With PBEsol, we obtain for Ga$_{7}$BN$_{8}$ in Pm, monoclinic a bulk elastic modulus of 204 GPa.

With r2SCAN, we obtain for Ba$_{2}$SrTi$_{3}$O$_{9}$ in Cmmm, orthorhombic (+2% isotropic strain within the (001) plane) a maximum distance from Ba to its first-shell neighbors of 2.905 angstrom and an out-of-plane strain normal to (001) of -1.289 %.

With SevenNet-l3i5 (machine-learned potential), we obtain for Na$_{2}$Mg$_{2}$CS in P4mm, tetragonal (-0.75% isotropic strain within the (001) plane) an elastic strain energy of 0.541 meV per atom and a direction-averaged in-plane stress σ$_{ip}$ (positive for tension) of -0.662 GPa.

With HSE06, we obtain for ScTaO$_{4}$ in P$\bar{4}$m2, tetragonal (lattice fixed to that of AlTaO$_{4}$) a calculated direct gap E$_{g}$,dir of 4.654 eV.

Calculations on TiMo$_{2}$CrB$_{4}$ in Amm2, orthorhombic (+1% isotropic strain within the (100) plane) with PBE yield a calculated band gap of 0.00 eV.

Calculations on SnSiO4 in I41md (+1% uniaxial strain along [001]) with PBE yield a strain averaged over the two transverse directions of -0.386 %.

When Co2SiO4 (Pnma) is measured, the volume is 10.54 Å³/atom (diffraction). Calculations on gamma-Co$_{2}$SiO$_{4}$ with PBE yield a V/N of 9.7 Å3/atom.

Calculations on GeSi$_{2}$O$_{6}$ in C2, monoclinic (+3.6% isotropic strain within the (010) plane) with rigid-ion Morse (force field) yield an elastic strain energy of 9.546 meV per atom and a direction-averaged in-plane stress σ$_{ip}$ (positive for tension) of 3.112 GPa.